W2MoSi6 in C222, neutral vacant tungsten site, supercell size: 36 atoms, reference: pure elements; GGA-PBE (remark: doubtful: it includes the strain energy of another functional's geometry); formation energy 2.2 eV
Sb2AsPO10 in C2; HSE06@PBE; calculated band gap 3.9 eV
In8P3NAs4 in R3m; GGA-PBE (remark: doubtful: it includes the strain energy of another functional's geometry); formation energy -0.1 eV/atom
D022 titanium trialuminide, germanium substitutional on aluminum (site 2 of 2), 1 in every 27 substituted; PET-OMat-S (machine-learned potential); substitution energy 0.1 eV
Ga2NP in P3m1, oxygen substitutional on nitrogen (site 1 of 2), 1 in every 8 substituted; r²SCAN; lattice constant a 3.552 Å; lattice constant c 11.55 Å; mean distance from the doped site to its 4 nearest neighbours 2.153 Å; change in volume per atom 1.179 %
(110)-oriented β-mercury(II) sulfide surface in F-43m, d_slab = 8.3 Å; r²SCAN; ionization energy 5.8 eV; vs observed: HgS (phase not stated): ionisation energy = 5.9 eV (photoelectric threshold)
Ti5Ge3 in P63/mcm, neutral interstitial hydrogen, 32 atoms/cell; GGA-PBEsol; density of states within about 0.4 eV of the Fermi level 0.815 states/eV per atom
HfZrTi2N4 in I4/mmm, lead substitutional on hafnium, 1 in every 4 substituted; PET-MAD-S 1.6 (machine-learned potential); substitution energy 8.1 eV
(11-20)-oriented wurtzite indium mononitride surface in P63mc, d_slab = 7.1 Å; GGA-PBE; ionization energy 5.4 eV
MgTaNbO6 in P-421m; GGA-PBEsol; hole mass (harmonic mean over directions) 1.973 m_e
Zn6SSe4Te in P3m1, neutral vacant selenium site (site 3 of 4), 36 atoms/cell; PBE+D3(BJ) (remark: doubtful); calculated widest gap near the Fermi level 0.668 eV
ordered PbS0.5Se0.5 in R-3m, bismuth substitutional on lead, biaxially strained by +1.5% in the (0001) plane ({111} in cubic notation), substituted fraction 1/14; GGA-PBE (remark: doubtful: it includes the strain energy of another functional's geometry); substitution energy 0.5 eV
ordered PbTe0.5S0.5 in P4/mmm; GGA-PBE; volume 32 Å³/atom
Ga4SbP3 in P-43m; GGA-PBEsol; bulk modulus 73 GPa
InFe3O4Cl4, sheet; HSE03 (remark: not the ground state); largest spin moment on one atom 3.991 μB
TiCr3Al2C2 in P3m1, niobium substitutional on chromium (site 3 of 3), dopant: Nb, 16.7%; AM05; density of states within about 0.4 eV of the Fermi level 0.680 states/eV per atom
Ti3VO8 in Pm, chlorine substitutional on oxygen (site 3 of 8), 1 in every 16 substituted; PBE+U; net spin moment of the cell 3 μB; largest spin moment on one atom 1.798 μB
ordered Ge0.125Si0.875 in P-43m, gallium substitutional on germanium, dopant: Ga, 12.5%; GGA-PBE; calculated widest gap near the Fermi level 0.384 eV; calculated gap between filled and empty levels 0.000 eV
ordered Hf0.5Ti0.5Si in Pmc21; r²SCAN+D3(BJ)-ATM+SOC (remark: doubtful: it includes the strain energy of another functional's geometry); formation energy -0.8 eV/atom
(010)-oriented TiTaAl4 surface in Amm2, d_slab = 9.7 Å; PET-OMat-S (machine-learned potential); surface energy 1.7 J/m2
Mg4ZnCdO6 in Pm; vdW-DF; mean electron effective mass 0.27 m_e
BaAuInAs2 in P3m1, neutral Ba vacancy, 30-atom cell, from the pure elements; PBE+D3(BJ) (remark: doubtful: it includes the strain energy of another functional's geometry); formation energy 3.5 eV
ordered InSe0.5S0.5 in R3m, nanosheet, 2L; HSE06@PBE; calculated band gap 1.9 eV
magnesium dioxide in R-3m; r²SCAN; calculated smallest direct gap 3.089 eV; vs observed: MgO2 (Pa-3): optical gap = 4.41 eV (nanostructure, UV-Vis absorption)